Compound & Symmetry & System & Method & Result & experiment \\
\hline
lanthanum protactinium oxide LaPaO$_4$ & R$\bar{3}$m & - & r2SCAN meta-GGA & density 8.48 g/cm³; energy above competing phases -139 meV/atom; cohesive energy 7.60 eV/atom & - \\
hafnium zirconium oxide HfZrO$_4$ & P$\bar{1}$ & - & HSE06 hybrid DFT & computed least direct gap 5.44 eV & - \\
Sr$_3$(SO$_4$)F$_4$ & Pmma & - & HSE06 hybrid DFT & net magnetic moment 0.0 μB/atom & - \\
monoclinic CaFeO$_3$ & - & - & HSE06 hybrid DFT & volume 11 Å³/atom & - \\
copper gallium tungsten oxide CuGaW$_2$O$_8$ & P2/c & - & HSE06 hybrid DFT & volume 11 Å³/atom & - \\
Th$_3$AsN$_3$ & P4$_2$/mnm & neutral N vacancy defect (Vac$_{N}$), nitrogen chemical potential at its upper limit & r2SCAN meta-GGA & formation energy 4.0 eV & - \\
Sc-W-Al compound Sc$_2$WAl$_3$ & R$\bar{3}$m & (10$\bar{1}$1)-oriented surface & r2SCAN meta-GGA & surface energy 1.8 J/m2 & - \\
Sr4RhSn2O10 & P21/c & (100) surface & r2SCAN meta-GGA & ionization energy 3.2 eV & - \\
aluminum nitride AlN & F$\bar{4}$3m & - & r2SCAN meta-GGA & volume 10 Å³/atom & AlN (P63mc): volume = 10.43 Å³/atom (diffraction) \\
Na$_3$Cd$_2$SbO$_6$ & C2/c & - & r2SCAN meta-GGA & net magnetic moment 0.0 μB/atom & - \\
V14Mo14O76Se & R3 & - & r²SCAN+rVV10 & formation energy -2.2 eV/atom & - \\
NiTe3 & P-3m1 & compare: mixture & LDA against the same mixture relaxed again & energy in LDA above the mixture of its competing phases 64 meV per atom & - \\